Simulation summary

AlB2N2P in P3m1 was studied in PBEsol, where its mean electron effective mass equals 0.40 m_e.
ZrVS3Se in Pm, no. 6 (uniaxially strained by +0.75% along [010]) was studied in vdW-DF, where its net magnetic moment equals 0.17 μB/atom.
MgPd5Al4 in P4/mmm, no. 123 (ε_biax = -2% in the (100) plane) was studied in HSE06, where its calculated band gap equals 0.00 eV.
Within Stillinger-Weber (force field), Cd2Hg2S3Se in Pm (-1.5% biaxial strain in the (010) plane) is found to have an energy relative to the unstrained cell of 4.217 meV/atom and a mean in-plane stress, positive in tension of -1.769 GPa.
Ta5Mn4Ir in P4/mmm (+2.4% uniaxial strain along [110]) was studied in r2SCAN, where its calculated band gap equals 0.00 eV.
Within PET-OMat-S (machine-learned potential), PtAg2Sn4 in C2/m, no. 12 is found to have a lowest optical phonon at the zone centre (negative if imaginary) of 45.64 cm⁻¹.
Within r2SCAN, W2MoAl7Co in Cm, no. 8 is found to have a density of states within about 0.4 eV of the Fermi level of 0.520 states/eV per atom, a shear modulus (Hill average) of 82.90 GPa, a Young's modulus (Hill average) of 213.8 GPa, a Poisson's ratio (Hill average) of 0.289, a longitudinal speed of sound in a polycrystal of 6.133 km/s and a transverse speed of sound in a polycrystal of 3.338 km/s.
Within r2SCAN+D4, As2SSe2 in C2/m (at 2 GPa) is found to have a reflectance at 589 nm of 49.87 %, a refractive index at 589 nm of 4.973, a refractive index at 193 nm of 1.200 and an extinction coefficient at 193 nm of 2.046. Experiment gives As2SSe2 (amorphous) at ambient pressure a refractive index of 2.7 (at 1550 nm).
HfTaW2C4 in C2/m, no. 12 (ε_biax = +0.8% in the (001) plane) was studied in r2SCAN, where its volume equals 11.2 Å³/atom.
Ba2OTe in P4/nmm, no. 129 (ε_biax = -1% in the (001) plane) was studied in GAM, where its mean electron effective mass equals 0.41 m_e.
Within r2SCAN, Ag2ZnSiTe4 in I-4, no. 82 is found to have a calculated smallest direct gap of 1.060 eV.
Within r2SCAN+rVV10, V6WPd in Fmmm, no. 69 is found to have a density of states within about 0.4 eV of the Fermi level of 0.869 states/eV per atom.
C8H4N2 in P2_1/c, no. 14 was studied in r2SCAN+D3(BJ), where its mean electron effective mass equals 2.34 m_e.
Within LAK, TiCoNi2Al4 in P4/mmm, no. 123 is found to have a density of states within about 0.2 eV of the Fermi level of 0.468 states/eV per atom.
Within BEEF-vdW, IrPtNi3Al5 in P4mm, no. 99 is found to have a volume of 13.1 Å³/atom.
Within r2SCAN, LiLuCl4 in I4_1/a, no. 88 (biaxially strained by +2.4% in the (100) plane, cell otherwise fixed) is found to have a mean electron effective mass of 1.99 m_e.
Li14P2N6O3 in P-3, no. 147 (ε_biax = +1.2% in the (0001) plane) was studied in PET-OMat-S (machine-learned potential), where its volume equals 9.1 Å³/atom.
Ta2CN in P-3m1, no. 164 was studied in PBEsol, where its density of states within about 0.4 eV of the Fermi level equals 0.342 states/eV per atom.
LaZrPd6 in P4/mmm, no. 123 was studied in MACE-MPA-0 (machine-learned potential), where its shear modulus (Hill average) equals 60.22 GPa, its Young's modulus (Hill average) equals 159.2 GPa, its elastic constant C11 equals 231.0 GPa, its elastic constant C12 equals 110.5 GPa, its elastic constant C13 equals 110.0 GPa and its elastic constant C33 equals 218.3 GPa.
Within PBEsol, PdNi2Si4 in R-3m is found to have a density of states within about 0.2 eV of the Fermi level of 0.281 states/eV per atom.
MoW2S8 in P-3m1, no. 164 was studied in HSE06+D3(BJ), where its density of states within about 0.4 eV of the Fermi level equals 0.335 states/eV per atom.
Within BEEF-vdW, RuTiTaO6 in P4_2nm, no. 102 (biaxially strained by -1.5% in the (001) plane, cell otherwise fixed) is found to have a net magnetic moment of 0.11 μB/atom.
C18H10S4 in P-1, no. 2 was studied in r2SCAN+rVV10, where its mean electron effective mass equals 2.16 m_e.
La2Pt3Hg3 in Amm2, no. 38 was studied in PBEsol, where its formation energy equals -0.64 eV/atom.
cubic double perovskite Ba2FeMoO6 (ε_biax = -0.8% in the (110) plane) was studied in r2SCAN, where its net magnetic moment equals 0.40 μB/atom. In experiments on Ba2FeMoO6 (Fm-3m), the net moment is 0.39 μB/atom (give or take 0.1, with Fe on 1.5% of the Mo sites, at 5 K, by SQUID magnetometry, on a polycrystal).
Within PET-MAD-S 1.6 (machine-learned potential), Li2CsICl2 in I-42m, no. 121 is found to have a formation energy of -1.96 eV/atom.
Within rSCAN, WAs2 in Cmc2_1, no. 36 (uniaxially strained by -1.5% along [001]) is found to have a density of states within about 0.2 eV of the Fermi level of 0.185 states/eV per atom.
ZrVFe3Co in R3m, no. 160 was studied in r2SCAN (remark: doubtful), where its density of states within about 0.4 eV of the Fermi level equals 0.889 states/eV per atom and its largest spin moment on one atom equals 2.108 μB.
LuNi2 Laves phase in Fd-3m, no. 227 was studied in optPBE-vdW (remark: without LO-TO splitting), where its highest zone-center phonon frequency equals 275 cm-1.
HfZr6In in Amm2, no. 38 was studied in PET-OMat-S (machine-learned potential), where its volume equals 22.9 Å³/atom.
Ti2SiMoC4 in P3m1 (-3% biaxial strain in the (0001) plane) was studied in r2SCAN, where its lattice constant a equals 3.134 Å, its lattice constant c equals 22.35 Å, its density equals 4.680 g/cm³, its mean distance to the nearest neighbour equals 1.949 Å, its shortest distance from Mo to its first shell of neighbours equals 1.960 Å and its longest distance from Mo to its first shell of neighbours equals 2.087 Å.
MgZr4N5 in Immm, no. 71 (ε_biax = +3% in the (001) plane) was studied in BEEF-vdW, where its volume equals 12.5 Å³/atom.